Computed values

DFT-LDA run on YGe3 (yttrium germanide) (Cmcm) finished: calculated density = 6.54 g/cc, decomposition energy (negative if stable) = -2 meV atom⁻¹, electronic DOS g(EF) = 0.30 per eV per atom
r2SCAN+rVV10 run on Rb2MgSnTe4 (rubidium magnesium tin telluride) (I-42m) finished: calculated density = 4.79 g/cc, decomposition energy (negative if stable) = -31 meV atom⁻¹, cohesive energy per atom = 3.05 eV/atom
r2SCAN meta-GGA run on HfTa2Bi (Cmcm), (010) surface finished: work function = 3.33 eV
G0W0 from r2SCAN run on YMoN2 (yttrium molybdenum nitride) (Pnma) finished: inelastic lifetime τ of 2 eV electrons in the G0W0 approximation = 8.4 fs, G0W0 electron inelastic scattering length at 2 eV = 2.1 nm, G0W0 electron inelastic scattering length at 5 eV = 0.9 nm, inelastic lifetime τ of 2 eV holes in the G0W0 approximation = 6.6 fs, inelastic mean free path (IMFP) of 2 eV holes from G₀W₀ = 1.9 nm
HSE06 hybrid DFT run on wurtzite gallium phosphide finished: mean atomic volume = 20.4 Å³ per atom; vs observed: GaP (F-43m): volume = 20.24 Å³/atom (diffraction)
r2SCAN meta-GGA run on ScAl2C2 (scandium aluminum carbide) (P-3m1), spin-orbit: if heavy finished: r2SCAN resistivity of a square wire of width 8 nm at 300 K, including any spin-orbit correction = 22.1 uOhm cm
Meep, on r2SCAN run on Ca5YPbCBiO (Pmmm), gap: HSE06, wavelength: 365, period: 100, width: 30, height: 150 finished: extinction ratio of the wire grid at 365 nm = 26.1 dB, pass-axis transmittance of the wire grid at 365 nm = 66 %
Boltzmann equation in r2SCAN+rVV10 run on Bi2Nb3Te5 (bismuth niobium telluride) (R3m) finished: fractional contribution of intermode tunnelling to κph at T = 300 K from the phonon Boltzmann equation in r2SCAN = 1.88 %, κL anisotropy (max/min) at 300 K from the r²SCAN phonon BTE = 1.02, κ_lat along the lowest-conductivity axis (T = 300 K, BTE, r²SCAN) = 6.61 W/(m·K), mean phonon Γ/ω at 300 K (r2SCAN BTE) = 0.56 %, Tr(κL)/3 at 300 K from DFT (r2SCAN) and the Boltzmann transport equation = 6.66 W/(m·K)
Boltzmann equation in r2SCAN+rVV10 run on InGa2N3 (Cc) finished: fractional contribution of intermode tunnelling to κph at T = 300 K from the phonon Boltzmann equation in r2SCAN = 0.15 %, κL anisotropy (max/min) at 300 K from the r²SCAN phonon BTE = 1.08, κ_lat along the lowest-conductivity axis (T = 300 K, BTE, r²SCAN) = 62.37 W/(m·K), mean phonon Γ/ω at 300 K (r2SCAN BTE) = 0.25 %, average lattice thermal conductivity at 300 K (r2SCAN+rVV10) = 64.7 W/(m·K)
r2SCAN+rVV10, for the best-conducting or the mean polarisation run on NdScTe6 (Pm) (remark: above a zero of ε1 at 1.74 eV that is too damped to count) finished: lowest plasmon energy (best-conducting or mean polarization) = 16.45 eV
r2SCAN meta-GGA run on CaGeSi4 (P-3m1) (remark: only rough, in a semimetal) finished: ωp,mid/ωp,max (principal values) = 1
r2SCAN+rVV10 run on ruthenium(III) iodide (RuI3) (Pmmn) finished: bulk elastic modulus = 17 GPa